GGA-PBEsol run on BiI3, sheet finished: lowest zone-center optical phonon frequency (negative if imaginary) = 27.11 cm⁻¹
RPBE+U run on trigonal CdMgSSe (P3m1, trigonal) finished: lowest zone-center optical phonon frequency (negative if imaginary) = 59.81 cm⁻¹
GGA-PBEsol run on matlockite-type BaFBr finished: lowest zone-center optical phonon frequency (negative if imaginary) = 73.41 cm⁻¹, average electronic part of the relative permittivity = 3.345, long-wavelength refractive index n∞ averaged over polarisation directions = 1.829, birefringence (ne − no) = -0.022 [lab value: refractive index = 1.724 (powder, at 589 nm, along c, grain immersion in white light)]
MACE-MPA-0 (machine-learned potential) run on hcp La (P6_3/mmc, hexagonal) finished: lowest zone-center optical phonon frequency (negative if imaginary) = 28.62 cm⁻¹